## trigonal FrAg3S2 in No. 164
PBEsol results
B0: 13 GPa

## rhombohedral Co2Ag2Cu3 in No. 160
EAM (force field) results
lowest zone-centre optic mode frequency (negative when imaginary): 38.27 cm^-1

## cubic HfMnCoRh in No. 216
PBEsol+SOC results
net magnetic moment μ: 1.24 Bohr magnetons per atom

## tetragonal Ru2NiCuAl2 in No. 99
r2SCAN results
density of states within about 0.4 eV of the Fermi energy: 0.818 states/eV per atom

## AuCd-type MoPt
LDA results
density of states within about 0.2 eV of the Fermi energy: 0.752 states/eV per atom
average Fermi velocity: 3.663 10⁵ m/s

## hexagonal HfFeGe in No. 194
r2SCAN results
E_f: -0.30 eV per atom

## monoclinic zirconia in No. 14
MACE-MPA-0+D3(BJ) (machine-learned potential) results
volume: 12.1 Å3/atom
experimental value: volume 11.88 Å³/atom (diffraction)

## tetragonal BaCaHf2O6 in No. 123
r2SCAN results
E_f: -3.67 eV per atom

## trigonal Zr5Se8Te2 in No. 156, -2% biaxial strain in the (0001) plane
HSE06 results
density of states within about 0.4 eV of the Fermi energy: 0.157 states/eV per atom

## TiTaMo4 in Cmmm
r2SCAN results
E_f: -0.17 eV per atom

## melilite-type Sr2MnGe2OS6, spins alternating (100) planes
EV93 results
net magnetic moment μ: 0.00 Bohr magnetons per atom

## tetragonal PbTaNO2 in No. 99, on the lattice of CaTaNO2
HSE06 results
remark: doubtful
effective mass of electrons: 0.56 m₀